Calculated properties

Au1 Ga2 Zn8 (C2/m, monoclinic) by r2SCAN => principal EFG component Vzz at the Au site 9.90 ×10²¹ V/m², asymmetry parameter of the electric field gradient at Au 0.34, magnitude of e²qQ/h at the Au site 131 MHz, highest-frequency Au NQR line 66.7 MHz
orthorhombic GeS(001)/rhombohedral GeTe(11-20) interface by r2SCAN+rVV10 with HSE06 band edges (remark: this method missed its lab check) => valence band offset Ev(GeS) − Ev(GeTe) -0.40 eV
N1 Ni3 Pd1 (Cmmm, orthorhombic) by r2SCAN with spin–orbit coupling => magnetic anisotropy energy density 0.66 MJ/m³, E_MCA 0.074 meV per magnetic atom, magnetic anisotropy field HK 8.2 T, κ (magnetic hardness) 4.51, theoretical maximum energy product 8 kJ/m³
Ir1 Rh5 (P4/mmm, tetragonal), 193Ir Mössbauer resonance by r2SCAN => QS(Ir) 0.22 mm/s, principal EFG component Vzz at the Ir site 1.45 ×10²¹ V/m², asymmetry parameter of the electric field gradient at Ir 0.00
Nb3 S6 Zr1 (P6₃22, hexagonal) by r2SCAN => magnitude of e²qQ/h at the S site 3.30 MHz, highest-frequency S NQR line 1.72 MHz
Cu3Au-type NbIr₃(111)/trigonal CaMg₂Bi₂(0001) by r2SCAN+rVV10 with HSE06 band edges (remark: this method failed a lab check: a barrier's change between two metals on one substrate) => p-SBH 0.27 eV
Fe1 Mn1 Zr2 (Fm-3m, cubic) by r2SCAN => average manganese spin moment with its induced spin polarisation included 2.76 μ_B, average iron spin moment with its induced spin polarisation included 2.15 μ_B
HfIrGe (P-62m) by r2SCAN => principal EFG component Vzz at the Hf site -4.89 ×10²¹ V/m², asymmetry parameter of the electric field gradient at Hf 0.08, magnitude of e²qQ/h at the Hf site 399 MHz, highest-frequency Hf NQR line 85.4 MHz, principal EFG component Vzz at the Ir site -8.37 ×10²¹ V/m², asymmetry parameter of the electric field gradient at Ir 0.02
Y2Ru2O7 (Fd-3m), neutral Ru vacancy, Ru-rich by r2SCAN (remark: ends as Y on Ru's site beside a vacancy of Y) => change in total magnetic moment 2 μ_B
Au1 Rb2 Ta1 Te4 (Fddd, orthorhombic), 197Au Mössbauer resonance by r2SCAN+rVV10 => QS(Au) -1.60 mm/s, principal EFG component Vzz at the Au site -15.0 ×10²¹ V/m², asymmetry parameter of the electric field gradient at Au 0.15
B4 Ir4 Sc1 (P4₂/nmc, tetragonal) by r2SCAN => magnitude of e²qQ/h at the Ir site 191 MHz, highest-frequency Ir NQR line 109 MHz, asymmetry parameter of the electric field gradient at B 0.62
Au1 Ca2 La1 (Pnma, orthorhombic) by r2SCAN => asymmetry parameter of the electric field gradient at Ca 0.52, asymmetry parameter of the electric field gradient at La 0.08
SrPt2B2C (I4/mmm) by r2SCAN => principal EFG component Vzz at the B site -1.73 ×10²¹ V/m², magnitude of e²qQ/h at the B site 1.70 MHz, highest-frequency B NQR line 0.849 MHz, principal EFG component Vzz at the C site -2.28 ×10²¹ V/m²
Al1 Bi1 Ni2 Ti2 (I-42d, tetragonal), O_Bi by HSE06 => (+/0) donor level above the valence band 0.36 eV, (+/0) donor level below the conduction band 0.30 eV
BeGeAs2 (I-42d), interstitial H by HSE06 => (+/-) transition level above the valence band 0.90 eV, (+/-) transition level below the conduction band 0.40 eV
berthierite (FeSb₂S₄) (Pnma, orthorhombic) by r2SCAN => average phonon frequency 176 cm⁻¹, Debye temperature θD from the average phonon frequency 338 K, widest phononic band gap 0 cm⁻¹, zero-point vibrational energy 32.7 meV atom⁻¹, isochoric specific heat capacity (298 K) 0.380 J/g·K [measured: Debye temperature = 247 K (orthorhombic berthierite, ceramic, calorimetric, heat capacity below 6 K)]